Calculated properties

compound, symmetry, system, theory, remark, result, observed
GaAlN2, P4/mmm, at 6 GPa, WC, without LO-TO splitting, highest-frequency Γ mode without LO–TO splitting 681 cm-1, -
CdRhNiSn, F-43m, -, PBEsol, -, bulk modulus K 159 GPa, -
Mg2TaN3, C2/m, -, optB86b-vdW, doubtful: it includes the strain energy of another functional's geometry, energy relative to the C2/c phase -33.61 meV atom⁻¹, -
Hf4InGaO2, P-6m2, -, HSE06, without LO-TO splitting, highest-frequency Γ mode without LO–TO splitting 456 cm-1, -
α-Bi2SeO5, Aem2, -, rVV10, without LO-TO splitting, highest-frequency Γ mode without LO–TO splitting 744 cm-1, -
Cs2RbRhCl6, Fm-3m, -, WC, doubtful: it includes the strain energy of another functional's geometry, ΔH_f -1.52 eV/atom, -
BaO, P63/mmc, initial structure: wurtzite, HISS+SOC, -, theoretical band gap E_g 4.03 eV, "BaO (rocksalt, Fm-3m): band gap 4.0 eV"
BaCaLa2Ir, P4/mmm, -, optB88-vdW, -, cell volume per atom 37.2 Å^3/atom, -
RbGaC2O6, R-3, -, r2SCAN+D3(BJ), -, theoretical band gap E_g 4.63 eV, -
Sc2Te, P-3m1, -, revTPSS, -, cell volume per atom 25.9 Å^3/atom, -
Ba2ZrGeO6, P4/mmm, -, evGW@r2SCAN, -, theoretical minimum vertical band gap 4.314 eV, -
ZrTiGe, P4/nmm, -, PBEsol, -, "density of states within about 0.2 eV of the Fermi energy 0.851 states/eV per atom; Voigt–Reuss–Hill shear modulus 70.17 GPa; isotropic Young's modulus in the Voigt–Reuss–Hill (VRH) scheme 180.1 GPa; polarization-averaged intraband plasma energy 3.709 eV; in-plane Drude plasma frequency 4.229 eV; bare c-axis plasma frequency ω_p,c 2.349 eV", -
Cs2CaCd2Te4, C2/m, -, r²SCAN, -, hole effective mass (harmonic mean over directions) 0.603 mₑ, -
GaSb2O4Br, P4/mmm, fixed InSb2O4Br cell, r2SCAN+D4, -, theoretical minimum vertical band gap 1.937 eV, -
MoRu3Co2, P-6m2, -, HSE06, doubtful, cell volume per atom 13.7 Å^3/atom, -
PdNi8, I4/mmm, -, PBEsol, -, density of states within about 0.2 eV of the Fermi energy 1.649 states/eV per atom; spin polarization near E_F -79.17 %; Voigt–Reuss–Hill shear modulus 100.4 GPa; isotropic Young's modulus in the Voigt–Reuss–Hill (VRH) scheme 262.1 GPa; elastic stiffness constant C11 381.4 GPa; elastic stiffness constant C12 109.1 GPa, -
CaTaN2, R-3m, -, r2SCAN+D3(BJ), -, ΔH_f -1.51 eV/atom, "formation enthalpy -643.7 kJ/mol (powder, high-temperature oxide melt drop solution calorimetry)"
Cs2LiAlCl6, Fm-3m, -, LDA, doubtful, hole effective mass (harmonic mean over directions) 1.198 mₑ, -
TiO, P-62m, -0.8% biaxial strain in the (10-10) plane, GFN1-xTB (tight binding), -, cell volume per atom 10.0 Å^3/atom, unstrained TiO (Fm-3m): volume 9.89 Å³/atom (diffraction)
ordered Ga0.75Al0.25P, Amm2, -, DD-RSH-CAM, -, theoretical band gap E_g 2.30 eV, -
TiVRuC, P-3m1, -, MACE-MPA-0 (machine-learned potential), without LO-TO splitting, highest-frequency Γ mode without LO–TO splitting 564 cm-1, -
Pd2PtAl3, P4/mmm, -, PET-OMat-S (machine-learned potential), without LO-TO splitting, highest-frequency Γ mode without LO–TO splitting 312 cm-1, -
V2CGe, P63/mmc, "+3.38% shear, axes [1-100] and [11-20]", r2SCAN+SOC, -, density of states within about 0.2 eV of the Fermi energy 0.596 states/eV per atom; strain energy E_s 3.783 meV atom⁻¹; shear stress σ_s 3.051 GPa, -
SrNi2Ga3, P6/mmm, -, PBEsol, -, "resistivity–mean free path product in the basal plane 10.16 10⁻¹⁶ Ω m²; bulk resistivity × MFP, c direction 8.315 10⁻¹⁶ Ω m²; ν_H 0.294; isotropic aggregate V_P 4.746 km s⁻¹; transverse sound velocity v_t of the polycrystalline aggregate 2.565 km s⁻¹; Θ_D (elastic) 335.2 K", -
cubic antiperovskite Ca3AuN, -, -, r²SCAN, -, min. optical phonon freq. at Γ (imag. as negative) 71.91 cm-1, -
TiRhAg, C2/c, -, SG4, -, ΔH_f -0.33 eV/atom, -
AuCuAl2Se4, I-4, -, r2SCAN+D3(BJ), -, hole effective mass (harmonic mean over directions) 0.468 mₑ, -
Ca3STe2, P-3m1, fixed Sr3STe2 cell, GW (G0W0 from LDA), -, theoretical minimum vertical band gap 2.923 eV, -
In3AlAs2Bi2, Fmm2, -, r²SCAN, -, ΔH_f -0.21 eV/atom, -
OsAgO4, I-4, -, OFR2, -, density of states within about 0.2 eV of the Fermi energy 0.644 states/eV per atom; spin polarization near E_F 70.34 %; largest atomic spin magnetic moment 0.475 Bohr magnetons, -
La2AgIn3, P3m1, -, r2SCAN+SOC, -, cell volume per atom 27.8 Å^3/atom, -
YNiB2, Amm2, +0.75% strain applied along the [100] axis, PBEsol, -, density of states within about 0.2 eV of the Fermi energy 0.666 states/eV per atom; average band velocity magnitude at E_F 2.579 10⁵ m/s; strain energy E_s 0.376 meV atom⁻¹; applied uniaxial stress (σ > 0 for tension) 1.212 GPa, -